Compound; Symmetry; System; Method; Remark; Result; observed
Cs2Cd2SPo2; C2/m; (010) surface, 7.1 Å film; HSE06 hybrid DFT; -; calculated electronic band gap 2.1 eV; -
O₂Ta; I4₁/a, No. 88; -; r2SCAN meta-GGA; -; "calculated largest eigenvalue gap in the neighborhood of the Fermi level 2.046 eV; calculated HOMO-LUMO energy gap ΔE_HL 0.434 eV"; O2Ta (P42/mnm): band gap 0.3 eV (film, spectroscopic ellipsometry)
Ca₂I₆Pb; P3̄1m, No. 162; neutral interstitial I (Iᵢ), supercell size: 27 atoms, reference: pure elements; rVV10; doubtful; formation enthalpy 1.3 eV; -
GeS2; Fdd2; -; DD-PBE0; -; "calculated largest eigenvalue gap in the neighborhood of the Fermi level 4.249 eV; calculated HOMO-LUMO energy gap ΔE_HL 4.249 eV"; GeS2 (amorphous): optical gap 3.07 eV (298 K, Tauc gap)
Ag₂BaHfSe₄; I222, No. 23; (001) surface, film thickness 12.8 Å; DFT (PBEsol); -; ionization potential 5.0 eV; -
GeSbTe₃; P2₁/m, No. 11; -; DFT-LDA; doubtful; density of states within about 0.2 eV of the Fermi energy 0.570 states/eV per atom; -
CsRbNa2Se2; P4mm; Sr substituting for Na, 1 in 8; r2SCAN meta-GGA; -; substitution energy 0.5 eV; -
Pt₅Rh₄Zn; P4/mmm, No. 123; -; BEEF-vdW; doubtful: it includes the strain energy of another functional's geometry; formation energy -0.1 eV per atom; -
AsSc₄Te₃; Cmmm, No. 65; Ni incorporated on the As sublattice (Ni(As)), 1 of 4 replaced; DFT (PBEsol); -; density of states within about 0.4 eV of the Fermi energy 0.532 states/eV per atom; -
AlCuNi₂; I4̄m2, No. 119; (100) surface, film thickness 3.6 Å; r2SCAN meta-GGA; -; density of states within about 0.2 eV of the Fermi energy 0.812 states/eV per atom; -
GeLiSe₂; P1̄, No. 2; Bi incorporated on the Ge sublattice (Bi(Ge)) (site 3 of 3), 1 of 6 replaced; HSE06 hybrid DFT; -; calculated HOMO-LUMO energy gap ΔE_HL 0.000 eV; -
ScGe2TaO8; I-4m2; neutral H interstitial, 24-atom cell, from the pure elements; SevenNet-0 (machine-learned potential); -; formation enthalpy 0.3 eV; -